Pb3 S1 Se2 Sn1 Te1 (Pmm2, No. 25), +2% uniaxial strain along [100], other dimensions held by DFT-PBEsol (remark: without LO-TO splitting) => top optical phonon 174 cm⁻¹
Cu1 Ge2 Mg4 Pt1 (P-6m2, No. 187) by PET-OMat-S (machine-learned potential) (remark: without LO-TO splitting) => top optical phonon 308 cm⁻¹
stannite copper cadmium germanium sulfide by PET-OMAD-S (machine-learned potential) (remark: without LO-TO splitting) => top optical phonon 366 cm⁻¹ [observed: Cu2CdGeS4 (Pmn21): highest zone-centre phonon 388 cm⁻¹ (powder, 295 K, micro-Raman)]
Au2GeO3 (Cc) by DFT (r2SCAN) (remark: without LO-TO splitting) => top optical phonon 845 cm⁻¹